DFT results

When CuBiS2 (space group Pnma, No. 62) (+2.4% isotropic strain within the (001) plane) is calculated with RPBE, the average electron effective mass is 0.38 m0.

When PtNiGeSi (space group Pm, No. 6) (-1.5% isotropic strain within the (010) plane) is calculated with DFT-PBE, the theoretical bandgap is 0.00 eV.

When CsO (space group Fm-3m) (at 1 GPa) is calculated with AM05, the theoretical bandgap is 0.00 eV.

We ran DFT-PBEsol on Ir2NiSi6 (space group I4/mmm, No. 139) and found that its enthalpy of formation is -0.54 eV/atom.

We ran PBE+D3(BJ) on ordered GaSe0.75S0.25 (space group P3m1, No. 156) and found that its enthalpy of formation is -0.60 eV/atom.

When RuNiSi2 (space group P21, No. 4) is calculated with PET-OMat-S (machine-learned potential), the atomic volume is 12.3 Å3/atom.

We ran TPSS on HfNbTi2O8 (space group C222, No. 21) (remark: doubtful: the average over energy may be far from the value at the Fermi level itself, and can even change the other way) and found that its near-Fermi-level density of states (DOS, window half-width ≈ 0.4 eV) is 0.318 states/eV per atom and its degree of spin polarisation around EF is 51.01 %.

When TaCo2Al (space group P4/mmm, No. 123) is calculated with DFT-PBE, the bulk modulus K is 200 GPa.

When RuNiAl2 (space group P4/mmm, No. 123) (+1.5% [100]/[001] shear strain) is calculated with DFT-PBEsol (remark: without LO-TO splitting), the highest-frequency Γ mode without LO–TO splitting is 387 cm-1.

We ran DFT-PBEsol on Ga3B3N5As (space group Cm, No. 8) (remark: doubtful) and found that its orientationally averaged effective hole mass (harmonic average) is 0.390 m0.

We ran DFT-PBEsol on GeSi2N4 (space group Imma) (-0.8% biaxial strain in the (001) plane) and found that its longest Ge–X distance (X = first-shell neighbor) is 1.984 Å and its out-of-plane strain normal to (001) is 0.594 %.

We ran SevenNet-0 (machine-learned potential) on Sc3In2N5 (space group I4/mmm) (+1.5% uniaxial strain along [001]) and found that its elastic strain energy is 1.959 meV per atom and its uniaxial tensile stress (negative in compression) is 3.402 GPa.

We ran DFT-PBE on Au2PbS3 (space group Cc) (+0.5% uniaxial strain along [010]) and found that its unit-cell parameter a is 7.782 Å, its b lattice parameter is 16.15 Å, its lattice constant c is 6.702 Å, its mass density is 5.500 g/cm³, its average distance from each atom to its closest neighbor is 2.380 Å and its shortest Au–X distance (X in the first shell) is 2.296 Å.

When BaSe (space group P63/mmc, No. 194) (0.5 GPa, relaxed from P63/mmc) is calculated with GW (G₀W₀@LDA), the theoretical bandgap is 2.54 eV. In the lab, BaSe (Fm-3m) at ambient pressure shows a band gap of 3.7 eV.

When WMoSe4 (space group P-6m2) (on the lattice of WMoS4) is calculated with rev-vdW-DF2, the average distance from each atom to its closest neighbor is 2.507 Å and the mean Se-site bond distance (CN = 3) is 2.507 Å.

When wurtzite ZnO (space group P63mc, No. 186) is calculated with WC, the theoretical minimum direct energy gap is 0.592 eV. Experimentally, it has a band gap of 3.2 eV (bulk).

We ran DFT-PBEsol on zinc-blende AlAs (space group F-43m) and found that its enthalpy of formation is -0.44 eV/atom. In experiments on it, the formation enthalpy is -0.61 eV/atom (298 K, thermochemical tables).

When TiWRu2 (space group P4/mmm) (+3% biaxial strain in the (001) plane) is calculated with PET-OMAD-S (machine-learned potential), the atomic volume is 14.6 Å3/atom.

When spinel Ni2GeO4 (-0.75% isotropic strain within the (001) plane) is calculated with DFT-PBEsol, the magnetization M is 0.57 μ_B/atom.

We ran DFT-PBEsol on Mg3SSeTe (space group P3m1, No. 156) and found that its atomic volume is 27.1 Å3/atom.

When CoSe (space group P63/mmc, No. 194) (under uniaxial strain of -3.6% in the [0001] direction, other dimensions fixed) is calculated with DFT-PBE (remark: doubtful), the mean magnitude of the group velocity on the Fermi surface is 3.461 10⁵ m/s.

When an atomically thin sheet of BiInSe2Te is calculated with revPBE+D3 (remark: doubtful), the electron affinity is 4.75 eV.

When HgSO4 (space group F-43m) is calculated with PET-MAD-S 1.6+D3(BJ) (machine-learned potential), the atomic volume is 24.6 Å3/atom. Measurements on HgSO4 (Pmn21) find a volume of 12.65 Å³/atom (diffraction).

We ran HSEsol on ordered Ba0.5Sr0.5HfO3 (space group P4/mmm, No. 123) and found that its theoretical bandgap is 5.13 eV.